Relaxed structures from a DFT study of Co on B's site in BP (F-43m)

They can include metastable forms and reference structures, such as a clean host or a free molecule. Learned potentials proposed many of the starting structures, and made any amorphous part.

A periodic cell (B63CoP64, charge -1, atomic moments summing to 0.8 μB), relaxed in r2SCAN with forces of up to 0.19 eV/Å left:
128
Lattice="-9.0723 0 9.0723 0 9.0723 9.0723 -9.0723 9.0723 0" pbc="T T T"
P -3.401 3.4 3.395
P -5.672 5.671 3.395
P -7.941 7.942 3.389
P -10.204 10.204 3.39
B -2.264 2.265 4.529
B -4.536 4.535 4.531
B -6.808 6.806 4.528
B -9.072 9.072 4.528
P -5.671 3.4 5.667
P -7.94 5.67 5.663
P -3.401 5.671 5.667
P -10.206 7.939 5.662
P -5.672 7.938 5.663
P -12.474 10.206 5.663
P -7.939 10.206 5.663
P -10.204 12.476 5.664
B -6.808 4.534 6.802
B -9.074 6.803 6.798
B -4.537 6.806 6.802
B -11.34 9.071 6.798
B -6.805 9.072 6.798
B -13.607 11.337 6.802
B -9.071 11.34 6.799
B -11.335 13.61 6.803
P -7.939 3.395 7.936
P -10.206 5.668 7.933
P -5.67 5.669 7.934
P -12.475 7.938 7.933
P -7.939 7.937 7.932
P -3.4 7.939 7.935
P -14.744 10.205 7.934
P -10.206 10.207 7.932
P -5.67 10.206 7.932
P -12.474 12.477 7.934
P -7.939 12.476 7.933
P -10.204 14.75 7.935
Co -9.076 0.021 9.061
B -9.072 4.533 9.067
B -4.534 4.537 9.072
B -11.34 6.803 9.066
B -6.805 6.804 9.068
B -13.607 9.072 9.067
B -9.072 9.072 9.067
B -4.536 9.072 9.067
B -11.339 11.34 9.068
B -6.805 11.34 9.066
B -15.848 11.363 9.08
B -9.073 13.61 9.066
B -11.362 15.857 9.079
P -10.203 3.395 10.199
P -12.474 5.668 10.2
P -7.938 5.668 10.2
P -14.745 7.939 10.199
P -10.206 7.937 10.201
P -5.669 7.939 10.201
P -12.474 10.207 10.201
P -7.937 10.207 10.202
P -3.401 10.205 10.201
P -14.729 12.487 10.195
P -10.206 12.476 10.201
P -5.671 12.477 10.2
P -12.485 14.733 10.195
P -7.941 14.75 10.197
P -16.924 10.275 10.276
P -10.281 16.95 10.266
B -11.337 4.533 11.332
B -6.803 4.535 11.335
B -13.607 6.805 11.332
B -9.071 6.803 11.335
B -4.537 6.802 11.335
B -11.339 9.072 11.335
B -6.804 9.071 11.336
B -13.607 11.341 11.335
B -9.073 11.34 11.335
B -4.538 11.337 11.333
B -11.341 13.609 11.334
B -6.809 13.609 11.331
B -15.847 9.079 11.359
B -2.293 9.063 11.357
B -18.131 11.359 11.355
B -9.083 15.86 11.351
P -10.204 5.669 12.469
P -12.474 7.939 12.469
P -7.938 7.938 12.472
P -14.728 10.204 12.482
P -10.207 10.206 12.471
P -5.67 10.205 12.471
P -17.013 12.485 12.478
P -12.473 12.475 12.467
P -7.94 12.476 12.47
P -14.744 14.743 12.466
P -10.204 14.735 12.477
P -12.487 17.014 12.48
B -9.067 4.535 13.603
B -11.337 6.805 13.604
B -6.803 6.801 13.602
B -13.61 9.074 13.601
B -9.072 9.071 13.605
B -4.537 9.067 13.604
B -15.876 11.34 13.603
B -11.341 11.341 13.602
B -6.808 11.338 13.605
B -13.608 13.608 13.602
B -9.077 13.61 13.6
B -11.341 15.876 13.603
P -10.203 7.938 14.742
P -12.491 10.204 14.721
P -7.939 10.203 14.742
P -14.743 12.474 14.736
P -10.202 12.486 14.725
P -17.014 14.731 14.726
P -12.473 14.743 14.737
P -14.731 17.013 14.726
B -11.37 9.076 15.844
B -9.081 11.359 15.85
B -13.61 11.341 15.869
B -15.876 13.607 15.869
B -11.341 13.608 15.87
B -18.131 15.856 15.851
B -13.607 15.874 15.869
B -15.852 18.134 15.85
P -10.305 10.287 16.914
P -16.941 16.947 16.94
P -12.488 12.487 17.007
P -14.732 14.732 17.007
B -11.368 11.362 18.129
B -13.61 13.609 18.134
B -15.854 15.857 18.126

A periodic cell (B63CoP64, charge +1, atomic moments summing to 0.8 μB), relaxed in r2SCAN:
128
Lattice="-9.0723 0 9.0723 0 9.0723 9.0723 -9.0723 9.0723 0" pbc="T T T"
Co -0.023 0.043 0.02
B -2.285 2.284 0.001
B -4.539 4.539 0.004
B -6.795 6.796 0.013
B -2.283 0.008 2.28
B -0.004 2.283 2.282
B -9.061 6.781 2.287
B -4.532 6.8 2.268
B -6.766 9.064 2.3
P -3.399 3.399 3.398
P -5.67 5.668 3.4
P -7.937 7.939 3.408
P -10.199 10.202 3.403
B -4.538 0.008 4.536
B -2.266 2.266 4.532
B -9.066 4.537 4.533
B -4.535 4.533 4.533
B -0.006 4.539 4.536
B -11.339 6.805 4.537
B -6.802 6.802 4.535
B -2.27 6.8 4.529
B -9.07 9.071 4.538
B -4.536 9.065 4.533
P -5.671 3.4 5.669
P -7.937 5.671 5.669
P -3.402 5.668 5.668
P -10.205 7.938 5.672
P -5.671 7.937 5.669
P -12.47 10.207 5.67
P -7.936 10.206 5.67
P -10.205 12.471 5.668
B -6.795 0.014 6.793
B -9.065 2.289 6.776
B -4.533 2.268 6.801
B -11.341 4.54 6.801
B -6.803 4.536 6.801
B -2.269 4.531 6.799
B -13.609 6.808 6.806
B -9.071 6.803 6.803
B -4.538 6.801 6.8
B -0.015 6.797 6.793
B -11.338 9.073 6.803
B -6.803 9.071 6.802
B -2.304 9.064 6.764
B -9.071 11.339 6.802
B -4.54 11.341 6.8
B -6.807 13.61 6.805
P -7.938 3.404 7.937
P -10.206 5.67 7.936
P -5.671 5.67 7.936
P -12.47 7.939 7.938
P -7.938 7.938 7.936
P -3.411 7.938 7.934
P -14.734 10.207 7.94
P -10.205 10.207 7.938
P -5.672 10.206 7.935
P -12.473 12.472 7.938
P -7.939 12.472 7.936
P -10.208 14.732 7.936
B -6.777 2.29 9.063
B -9.071 4.535 9.068
B -4.535 4.536 9.064
B -11.338 6.803 9.07
B -6.805 6.803 9.069
B -2.29 6.78 9.058
B -13.603 9.072 9.072
B -9.071 9.072 9.069
B -4.54 9.07 9.068
B -11.339 11.34 9.071
B -6.804 11.339 9.069
B -9.072 13.605 9.07
P -10.203 3.403 10.2
P -12.472 5.67 10.203
P -7.94 5.67 10.203
P -14.731 7.938 10.207
P -10.206 7.939 10.203
P -5.674 7.938 10.203
P -12.471 10.206 10.205
P -7.939 10.207 10.203
P -3.406 10.203 10.198
P -14.726 12.489 10.211
P -10.205 12.473 10.204
P -5.67 12.471 10.203
P -12.488 14.729 10.209
P -7.938 14.732 10.206
P -16.894 10.278 10.297
P -10.282 16.913 10.277
B -11.339 4.535 11.336
B -6.804 4.54 11.338
B -9.073 6.803 11.336
B -4.539 6.805 11.337
B -11.339 9.071 11.338
B -6.806 9.073 11.337
B -13.604 11.341 11.339
B -9.072 11.34 11.338
B -4.535 11.339 11.336
B -11.34 13.607 11.337
B -6.801 13.603 11.339
P -10.206 5.669 12.47
P -12.473 7.937 12.47
P -7.94 7.938 12.468
P -14.723 10.211 12.491
P -10.207 10.207 12.47
P -5.671 10.207 12.469
P -17.003 12.486 12.485
P -12.475 12.476 12.473
P -7.939 12.473 12.471
P -14.745 14.745 12.474
P -10.212 14.73 12.485
P -12.487 17.004 12.484
B -6.808 6.808 13.607
B -9.073 9.072 13.601
B -15.874 11.341 13.61
B -11.341 11.341 13.602
B -6.803 11.34 13.604
B -13.609 13.611 13.606
P -10.21 7.938 14.729
P -12.495 10.211 14.72
P -7.942 10.206 14.732
P -14.743 12.478 14.741
P -10.213 12.489 14.724
P -17.008 14.737 14.735
P -12.477 14.745 14.742
P -14.736 17.007 14.734
P -10.301 10.277 16.893
P -12.489 12.487 17.001
P -14.737 14.737 17.005
P -16.956 16.954 16.955

A periodic cell (B26CoP27, charge +2), relaxed in HSE06 with forces of up to 0.15 eV/Å left:
54
Lattice="-6.8043 0 6.8043 0 6.8043 6.8043 -6.8043 6.8043 0" pbc="T T T"
B -2.276 2.278 0.002
B -4.527 4.528 0.001
Co -6.804 6.805 0.112
B -2.292 0.036 2.284
B -4.534 2.272 2.265
B -0.024 2.294 2.284
B -6.78 4.513 2.285
B -2.268 4.534 2.266
B -4.51 6.771 2.283
P -3.403 3.404 3.391
P -5.673 5.673 3.406
P -7.933 7.938 3.408
B -4.534 0.037 4.529
B -6.779 2.27 4.53
B -2.267 2.272 4.527
B -9.07 4.537 4.545
B -4.536 4.536 4.529
B -0.024 4.536 4.53
B -6.804 6.804 4.536
B -2.268 6.77 4.528
B -4.537 9.075 4.546
P -5.675 3.42 5.66
P -7.936 5.675 5.666
P -3.421 5.675 5.66
P -10.185 7.937 5.66
P -5.673 7.936 5.665
P -7.932 10.19 5.66
B -4.509 2.295 6.753
B -6.805 4.542 6.803
B -2.294 4.511 6.754
B -9.069 6.804 6.805
B -4.54 6.807 6.804
B -6.801 9.07 6.804
P -7.939 3.414 7.925
P -10.194 5.665 7.924
P -5.675 5.676 7.929
P -7.933 7.935 7.927
P -3.413 7.944 7.923
P -5.668 10.199 7.926
P -12.341 8.073 8.05
P -10.206 10.207 7.969
P -8.072 12.342 8.05
B -4.545 4.547 9.074
B -6.804 6.806 9.069
B -9.062 9.062 9.074
P -7.935 5.669 10.187
P -5.671 7.941 10.187
P -10.198 7.955 10.216
P -12.462 10.217 10.214
P -7.95 10.197 10.215
P -10.215 12.461 10.216
P -7.999 7.998 12.405
P -12.413 12.417 12.405
P -10.205 10.208 12.472

A periodic cell (B26CoP27), relaxed in HSE06 with forces of up to 0.19 eV/Å left:
54
Lattice="-6.8043 0 6.8043 0 6.8043 6.8043 -6.8043 6.8043 0" pbc="T T T"
B -2.345 2.349 0.041
B -4.458 4.458 0.042
B -2.257 0.007 2.255
B -4.547 2.257 2.312
B -6.801 4.547 2.254
B -2.255 4.549 2.312
B -4.547 6.799 2.255
P -3.401 3.404 3.419
P -5.673 5.673 3.393
P -7.935 7.937 3.393
B -6.831 2.304 4.548
B -9.069 4.541 4.54
B -4.543 4.546 4.546
B -6.803 6.806 4.538
B -9.064 9.065 4.546
B -4.538 9.069 4.539
B -6.777 11.307 4.548
B -11.315 6.783 4.552
B -2.292 6.828 4.552
P -5.681 3.417 5.67
P -7.936 5.674 5.668
P -3.412 5.682 5.671
P -10.195 7.929 5.671
P -5.671 7.937 5.669
P -7.927 10.194 5.67
B -4.541 2.265 6.781
B -6.808 4.547 6.821
B -2.262 4.541 6.781
B -9.064 6.8 6.82
B -4.542 6.81 6.821
B -6.8 9.064 6.821
P -12.48 7.935 7.928
P -10.206 10.207 7.932
P -7.932 12.48 7.928
P -7.945 3.421 7.95
P -10.188 5.663 7.951
P -5.673 5.676 7.95
P -7.935 7.935 7.95
P -3.419 7.948 7.95
P -5.662 10.189 7.95
B -6.806 2.26 9.059
B -6.804 6.805 9.104
B -9.074 9.078 9.076
B -11.337 11.337 9.075
P -7.923 5.683 10.249
P -10.219 7.941 10.189
P -5.685 7.928 10.249
P -12.472 10.188 10.186
P -7.939 10.228 10.186
P -10.192 12.473 10.19
P -8.118 8.135 12.475
P -10.207 10.208 12.47
P -12.294 12.281 12.476
Co -6.804 6.806 13.332

A periodic cell (B26CoP27, charge -1, net moment 1 μB), relaxed in HSE06 with forces of up to 0.21 eV/Å left:
54
Lattice="-6.8043 0 6.8043 0 6.8043 6.8043 -6.8043 6.8043 0" pbc="T T T"
B -4.492 4.49 0.004
B -4.541 2.262 2.287
B -6.803 4.542 2.283
B -2.262 4.544 2.287
B -9.063 6.806 2.281
B -4.544 6.805 2.281
B -6.804 9.069 2.283
P -3.401 3.403 3.413
P -5.666 5.668 3.413
P -7.941 7.943 3.413
B -9.072 4.537 4.541
B -4.535 9.074 4.542
B -4.534 4.538 4.561
B -6.804 6.805 4.55
B -9.073 9.073 4.561
P -5.681 3.398 5.671
P -7.94 5.67 5.673
P -3.393 5.683 5.673
P -10.215 7.927 5.672
P -5.667 7.94 5.673
P -7.926 10.213 5.671
B -4.559 2.248 6.808
B -9.115 2.317 6.808
B -6.807 4.537 6.819
B -9.075 6.802 6.819
B -4.533 6.809 6.819
B -6.8 9.074 6.819
B -9.048 11.362 6.808
P -7.943 3.4 7.943
P -10.212 5.665 7.942
P -5.67 5.673 7.943
P -7.937 7.938 7.943
P -3.395 7.945 7.942
P -10.206 10.207 7.933
P -5.664 10.211 7.943
P -12.496 7.924 7.992
P -7.916 12.491 7.992
B -6.803 6.805 9.092
B -9.074 9.076 9.077
B -11.338 11.339 9.077
P -7.932 5.676 10.227
P -10.22 7.937 10.19
P -5.675 7.935 10.227
P -12.477 10.191 10.189
P -7.934 10.224 10.189
P -10.192 12.479 10.19
B -9.103 6.83 11.325
B -6.829 9.111 11.323
B -13.583 11.304 11.323
B -11.309 13.585 11.324
P -8.083 8.098 12.401
P -12.328 12.317 12.401
P -10.206 10.208 12.481
Co -6.804 6.805 13.423

A periodic cell (B26CoP27, charge +1, net moment 1 μB), relaxed in HSE06:
54
Lattice="-6.8043 0 6.8043 0 6.8043 6.8043 -6.8043 6.8043 0" pbc="T T T"
B -2.306 2.31 0.01
B -4.496 4.496 0.01
B -2.28 0.02 2.269
B -4.542 2.261 2.285
B -0.013 2.285 2.271
B -6.789 4.521 2.271
B -2.26 4.545 2.285
B -4.523 6.785 2.269
P -3.401 3.403 3.399
P -5.674 5.674 3.395
P -7.932 7.936 3.395
B -6.807 2.289 4.534
B -9.069 4.538 4.538
B -4.539 4.541 4.532
B -11.325 6.81 4.536
B -6.803 6.805 4.535
B -2.282 6.8 4.536
B -9.067 9.069 4.532
B -4.537 9.072 4.539
B -6.8 11.321 4.533
P -5.678 3.42 5.661
P -7.937 5.673 5.663
P -3.416 5.678 5.662
P -10.19 7.931 5.662
P -5.67 7.937 5.663
P -7.929 10.191 5.66
B -4.523 2.283 6.762
B -6.806 4.545 6.809
B -2.28 4.522 6.762
B -9.065 6.802 6.81
B -4.541 6.808 6.81
B -6.8 9.065 6.809
P -7.944 3.418 7.932
P -10.192 5.662 7.931
P -5.672 5.675 7.936
P -7.934 7.935 7.936
P -3.414 7.947 7.931
P -10.205 10.207 7.947
P -5.662 10.192 7.932
P -12.385 8.031 8.018
P -8.026 12.383 8.018
B -4.539 4.54 9.073
B -6.803 6.805 9.082
B -9.068 9.07 9.073
P -7.926 5.678 10.217
P -10.205 7.944 10.204
P -5.68 7.932 10.217
P -12.471 10.204 10.201
P -7.94 10.21 10.2
P -10.206 12.47 10.204
P -8.058 8.069 12.427
P -12.353 12.346 12.427
P -10.205 10.207 12.471
Co -6.803 6.805 13.59

A periodic cell (B26CoP27, net moment 2 μB), relaxed in HSE06:
54
Lattice="-6.8043 0 6.8043 0 6.8043 6.8043 -6.8043 6.8043 0" pbc="T T T"
B -4.535 2.268 2.268
B -0.009 2.288 2.297
B -6.794 4.519 2.297
B -9.085 6.815 2.295
B -4.522 6.796 2.295
P -3.401 3.403 3.401
P -5.668 5.669 3.414
P -7.939 7.941 3.414
B -9.073 4.536 4.539
B -6.804 6.805 4.548
B -4.533 4.536 4.551
B -9.074 9.075 4.551
P -5.681 3.401 5.664
P -7.941 5.67 5.669
P -3.397 5.682 5.665
P -10.211 7.929 5.665
P -5.667 7.941 5.669
P -7.926 10.21 5.664
B -4.547 2.26 6.79
B -6.805 4.537 6.81
B -2.256 4.546 6.79
B -9.075 6.803 6.81
B -4.533 6.807 6.81
B -6.802 9.074 6.81
P -7.941 3.4 7.929
P -10.213 5.668 7.928
P -5.67 5.673 7.933
P -7.937 7.938 7.933
P -3.394 7.943 7.928
P -10.206 10.208 7.942
P -5.666 10.211 7.929
P -12.418 8.003 8.063
P -7.993 12.412 8.063
B -9.072 4.538 9.072
B -4.538 4.54 9.075
B -6.804 6.805 9.075
B -9.069 9.071 9.075
P -7.937 5.671 10.2
P -10.203 7.935 10.204
P -5.67 7.94 10.2
P -12.48 10.209 10.203
P -7.932 10.206 10.203
P -10.208 12.48 10.204
B -9.088 6.811 11.317
B -4.519 6.8 11.317
B -11.338 9.075 11.343
B -6.811 9.094 11.315
B -13.6 11.321 11.315
P -8.029 8.04 12.382
P -12.383 12.375 12.382
P -10.206 10.208 12.48
Co -6.804 6.805 13.602
B -9.091 9.096 13.594
B -11.321 11.319 13.594

A periodic cell (B26CoP27, charge -2), relaxed in HSE06 with forces of up to 0.22 eV/Å left:
54
Lattice="-6.8043 0 6.8043 0 6.8043 6.8043 -6.8043 6.8043 0" pbc="T T T"
B -4.533 2.269 2.281
B -6.808 4.555 2.296
B -9.048 6.799 2.293
B -4.545 6.826 2.295
B -6.785 9.071 2.297
P -3.394 3.411 3.415
P -5.661 5.676 3.419
P -7.932 7.949 3.418
B -6.825 2.306 4.523
B -11.307 6.782 4.524
B -9.068 4.541 4.553
B -4.527 4.545 4.57
B -6.796 6.813 4.563
B -9.066 9.08 4.57
P -5.67 3.396 5.679
P -7.934 5.676 5.684
P -3.375 5.688 5.68
P -10.217 7.938 5.681
P -5.658 7.95 5.684
P -7.922 10.23 5.678
B -9.082 2.299 6.797
B -11.315 4.522 6.797
B -6.798 4.538 6.826
B -9.074 6.811 6.826
B -4.519 6.815 6.826
B -11.364 9.053 6.833
B -6.795 9.087 6.826
B -9.032 11.377 6.832
P -7.933 3.393 7.947
P -10.221 5.677 7.945
P -5.66 5.677 7.95
P -3.371 7.949 7.945
P -10.198 10.215 7.936
P -5.66 10.232 7.946
P -12.518 7.908 7.998
P -7.934 7.948 7.95
P -7.877 12.523 7.992
B -9.06 4.552 9.085
B -6.796 6.813 9.095
B -9.068 9.086 9.091
B -11.328 11.345 9.09
P -7.929 5.681 10.229
P -10.211 7.938 10.201
P -5.663 7.945 10.229
P -12.475 10.203 10.202
P -7.921 10.227 10.203
P -10.185 12.492 10.202
B -9.091 6.844 11.327
B -13.571 11.319 11.326
B -11.328 9.085 11.356
P -8.031 8.059 12.403
P -12.368 12.369 12.403
P -10.198 10.215 12.498
Co -6.793 6.816 13.461

A periodic cell (B26CoP27, charge -2, net moment 2 μB), relaxed in HSE06:
54
Lattice="-6.8043 0 6.8043 0 6.8043 6.8043 -6.8043 6.8043 0" pbc="T T T"
B -4.535 2.269 2.284
B -6.819 4.548 2.286
B -9.06 6.79 2.286
P -3.394 3.411 3.411
P -5.665 5.681 3.398
P -7.927 7.945 3.398
B -6.827 2.305 4.537
B -11.305 6.78 4.535
B -6.796 6.813 4.549
B -9.064 4.544 4.554
B -4.532 4.55 4.559
B -9.06 9.076 4.559
B -4.528 9.082 4.554
P -5.667 3.402 5.681
P -7.929 5.68 5.679
P -3.384 5.684 5.68
P -10.208 7.941 5.681
P -5.663 7.946 5.679
P -7.925 10.223 5.68
B -9.094 2.309 6.808
B -11.302 4.512 6.808
B -6.797 4.544 6.825
B -9.066 6.812 6.825
B -4.527 6.814 6.825
B -11.325 9.09 6.843
B -6.795 9.082 6.825
B -9.071 11.34 6.842
P -7.927 3.399 7.948
P -10.212 5.682 7.948
P -3.381 7.944 7.948
P -10.198 10.215 7.936
P -5.665 10.227 7.948
P -5.663 5.68 7.954
P -7.929 7.946 7.954
P -12.453 7.964 7.97
P -7.943 12.466 7.97
B -9.057 4.552 9.088
B -11.337 6.836 9.09
B -6.796 6.813 9.103
B -13.578 9.078 9.09
B -9.066 9.083 9.094
B -11.331 11.347 9.094
P -7.928 5.681 10.237
P -10.21 7.934 10.206
P -5.664 7.945 10.237
P -12.48 10.204 10.206
P -7.917 10.226 10.206
P -10.187 12.496 10.206
B -9.091 6.845 11.34
B -13.569 11.321 11.342
P -8.053 8.075 12.413
P -12.344 12.355 12.412
P -10.198 10.215 12.496
Co -6.796 6.813 13.452

A periodic cell (B26CoP27, charge -1, net moment 3 μB), relaxed in HSE06 with forces of up to 0.22 eV/Å left:
54
Lattice="-6.8043 0 6.8043 0 6.8043 6.8043 -6.8043 6.8043 0" pbc="T T T"
Co -6.804 6.805 0.022
B -9.093 6.799 2.295
P -3.401 3.403 3.397
P -5.673 5.674 3.393
P -7.935 7.937 3.393
B -9.073 4.535 4.54
B -4.539 4.541 4.541
B -6.804 6.806 4.541
B -9.068 9.07 4.541
P -5.672 3.399 5.665
P -7.939 5.67 5.666
P -3.397 5.673 5.665
P -10.211 7.938 5.665
P -5.668 7.941 5.666
P -7.935 10.212 5.665
B -6.802 4.538 6.808
B -9.073 6.807 6.808
B -4.535 6.804 6.808
B -11.319 9.096 6.812
B -6.805 9.073 6.808
B -9.093 11.319 6.812
P -7.935 3.398 7.929
P -10.212 5.673 7.93
P -5.669 5.672 7.936
P -7.938 7.939 7.936
P -3.395 7.938 7.93
P -10.206 10.208 7.927
P -5.672 10.213 7.93
P -12.381 8.034 8.034
P -8.03 12.381 8.034
B -9.069 4.54 9.07
B -11.318 6.811 9.099
B -6.803 6.806 9.079
B -13.601 9.096 9.098
B -9.072 9.073 9.079
B -4.538 9.071 9.07
B -11.34 11.342 9.079
B -6.811 11.319 9.098
P -7.937 5.671 10.207
P -10.202 7.93 10.206
P -5.67 7.94 10.207
P -12.483 10.211 10.205
P -7.929 10.204 10.205
P -10.209 12.484 10.206
B -9.089 6.818 11.325
B -11.338 9.075 11.344
B -6.817 9.092 11.326
B -13.594 11.323 11.326
B -11.322 13.597 11.325
P -8.027 8.031 12.386
P -12.385 12.384 12.386
P -10.206 10.207 12.479
B -9.091 9.093 13.596
B -11.321 11.321 13.596

A periodic cell (B26CoP27, charge +2), relaxed in DD-RSH-CAM:
54
Lattice="-6.8043 0 6.8043 0 6.8043 6.8043 -6.8043 6.8043 0" pbc="T T T"
Co -6.804 6.805 0.182
B -2.293 0.03 2.275
B -6.785 4.51 2.277
B -4.511 6.777 2.276
P -3.401 3.403 3.388
P -5.678 5.677 3.399
P -7.93 7.934 3.398
B -4.541 0.031 4.532
B -6.785 2.263 4.532
B -2.263 2.267 4.521
B -9.072 4.535 4.541
B -4.54 4.538 4.52
B -0.018 4.544 4.532
B -6.804 6.806 4.534
B -2.262 6.776 4.532
B -4.535 9.075 4.539
P -5.677 3.422 5.654
P -7.936 5.672 5.661
P -3.422 5.676 5.654
P -10.186 7.934 5.654
P -5.67 7.939 5.662
P -7.93 10.19 5.654
B -4.505 2.3 6.74
B -2.298 4.507 6.74
B -11.331 4.531 6.801
B -6.804 4.543 6.801
B -9.065 6.805 6.8
B -4.541 6.806 6.8
B -6.805 9.067 6.801
P -7.939 3.413 7.92
P -10.193 5.668 7.92
P -5.674 5.677 7.927
P -7.934 7.933 7.928
P -3.414 7.944 7.92
P -5.669 10.197 7.919
P -10.206 10.208 7.973
P -12.309 8.105 8.066
P -8.102 12.31 8.066
B -6.822 2.297 9.082
B -9.072 4.535 9.066
B -4.548 4.548 9.074
B -6.803 6.805 9.069
B -9.059 9.063 9.074
B -4.536 9.077 9.066
P -7.937 5.669 10.188
P -10.188 7.949 10.221
P -5.671 7.941 10.188
P -12.467 10.224 10.222
P -7.944 10.192 10.222
P -10.223 12.465 10.222
P -7.983 7.984 12.424
P -12.429 12.431 12.425
P -10.207 10.207 12.475
B -9.08 9.081 13.605

A periodic cell (B26CoP27, charge +2, net moment 2 μB), relaxed in DD-RSH-CAM:
54
Lattice="-6.8043 0 6.8043 0 6.8043 6.8043 -6.8043 6.8043 0" pbc="T T T"
Co -6.804 6.805 0.047
B -2.288 0.018 2.275
B -4.538 2.267 2.269
B -6.792 4.513 2.277
B -4.514 6.789 2.274
P -3.402 3.404 3.402
P -5.673 5.675 3.405
P -7.933 7.936 3.406
B -4.524 0.009 4.521
B -6.803 2.284 4.519
B -2.266 2.269 4.527
B -9.067 4.541 4.535
B -4.538 4.538 4.528
B -6.804 6.805 4.527
B -2.279 6.798 4.521
B -4.54 9.07 4.536
P -5.677 3.415 5.666
P -7.934 5.677 5.674
P -3.413 5.678 5.666
P -10.194 7.933 5.666
P -5.674 7.934 5.673
P -7.931 10.195 5.666
B -9.101 2.299 6.801
B -4.517 2.289 6.761
B -6.805 4.542 6.799
B -2.286 4.517 6.761
B -9.069 6.804 6.8
B -4.539 6.806 6.799
B -6.802 9.069 6.799
P -7.938 3.415 7.933
P -10.196 5.668 7.933
P -5.676 5.679 7.935
P -7.931 7.932 7.934
P -3.412 7.942 7.933
P -5.669 10.197 7.934
P -10.206 10.207 7.959
P -12.317 8.1 8.091
P -8.095 12.315 8.091
B -6.816 2.293 9.081
B -9.069 4.539 9.074
B -4.546 4.547 9.062
B -6.804 6.806 9.071
B -9.062 9.064 9.062
P -7.932 5.674 10.207
P -10.195 7.946 10.221
P -5.675 7.937 10.207
P -12.47 10.216 10.218
P -7.941 10.199 10.218
P -10.217 12.47 10.22
B -6.804 4.522 11.324
P -8.064 8.072 12.383
P -12.348 12.343 12.383
P -10.205 10.208 12.482
B -11.311 11.311 13.604

A periodic cell (B26CoP27), relaxed in DD-RSH-CAM:
54
Lattice="-6.8043 0 6.8043 0 6.8043 6.8043 -6.8043 6.8043 0" pbc="T T T"
B -2.345 2.348 0.042
B -4.458 4.459 0.041
B -2.258 0.005 2.256
B -4.55 2.256 2.314
B -6.803 4.549 2.255
B -2.253 4.55 2.314
B -4.545 6.801 2.256
P -3.402 3.403 3.418
P -5.672 5.674 3.391
P -7.935 7.937 3.392
B -6.834 2.308 4.547
B -9.069 4.541 4.543
B -4.544 4.546 4.546
B -6.804 6.805 4.538
B -9.064 9.065 4.546
B -4.538 9.07 4.543
B -6.773 11.303 4.547
B -11.311 6.781 4.551
B -2.296 6.83 4.551
P -5.679 3.416 5.671
P -7.935 5.675 5.67
P -3.413 5.681 5.671
P -10.195 7.93 5.671
P -5.672 7.936 5.669
P -7.928 10.195 5.671
B -4.539 2.267 6.786
B -6.808 4.545 6.822
B -2.264 4.539 6.785
B -9.065 6.801 6.822
B -4.542 6.81 6.822
B -6.799 9.065 6.822
P -5.673 5.676 7.949
P -12.473 7.938 7.928
P -7.934 7.935 7.949
P -10.206 10.208 7.931
P -7.938 12.477 7.928
P -7.946 3.42 7.951
P -10.189 5.661 7.952
P -3.419 7.95 7.952
P -5.661 10.191 7.951
B -6.804 2.258 9.059
B -6.803 6.806 9.103
B -9.074 9.077 9.076
B -11.338 11.338 9.076
P -10.221 7.94 10.19
P -12.475 10.186 10.185
P -7.937 10.229 10.185
P -10.191 12.475 10.189
P -7.92 5.684 10.251
P -5.687 7.926 10.251
P -8.125 8.139 12.463
P -10.206 10.208 12.476
P -12.287 12.276 12.463
Co -6.804 6.806 13.318

A periodic cell (B26CoP27, charge -1, net moment 1 μB), relaxed in DD-RSH-CAM with forces of up to 0.12 eV/Å left:
54
Lattice="-6.8043 0 6.8043 0 6.8043 6.8043 -6.8043 6.8043 0" pbc="T T T"
B -4.539 2.264 2.275
B -6.809 4.537 2.292
B -9.069 6.8 2.29
B -4.539 6.811 2.291
B -6.799 9.074 2.292
P -3.401 3.403 3.407
P -5.669 5.67 3.411
P -7.939 7.94 3.411
B -9.075 4.534 4.545
B -4.532 9.076 4.545
B -4.535 4.538 4.558
B -6.804 6.806 4.554
B -9.072 9.073 4.558
P -5.679 3.396 5.671
P -7.941 5.669 5.674
P -3.392 5.681 5.672
P -10.215 7.93 5.672
P -5.666 7.942 5.674
P -7.929 10.215 5.671
B -9.101 2.302 6.801
B -6.805 4.536 6.818
B -9.076 6.803 6.818
B -4.531 6.808 6.818
B -11.358 9.058 6.813
B -6.802 9.075 6.818
B -9.054 11.357 6.813
P -7.938 3.393 7.939
P -10.219 5.67 7.939
P -5.668 5.671 7.943
P -7.94 7.94 7.943
P -3.389 7.94 7.939
P -10.206 10.208 7.932
P -5.669 10.217 7.939
P -12.465 7.954 8.022
P -7.946 12.461 8.022
B -9.068 4.542 9.079
B -6.804 6.805 9.086
B -9.074 9.077 9.083
B -11.337 11.338 9.083
P -7.936 5.673 10.216
P -10.215 7.927 10.199
P -5.671 7.938 10.216
P -12.487 10.197 10.198
P -7.925 10.218 10.198
P -10.196 12.488 10.199
B -9.102 6.826 11.319
B -6.824 9.107 11.318
B -13.588 11.308 11.318
B -11.31 13.589 11.319
P -8.083 8.095 12.362
P -12.329 12.32 12.362
P -10.206 10.207 12.496
Co -6.804 6.805 13.442
B -11.31 11.308 13.605
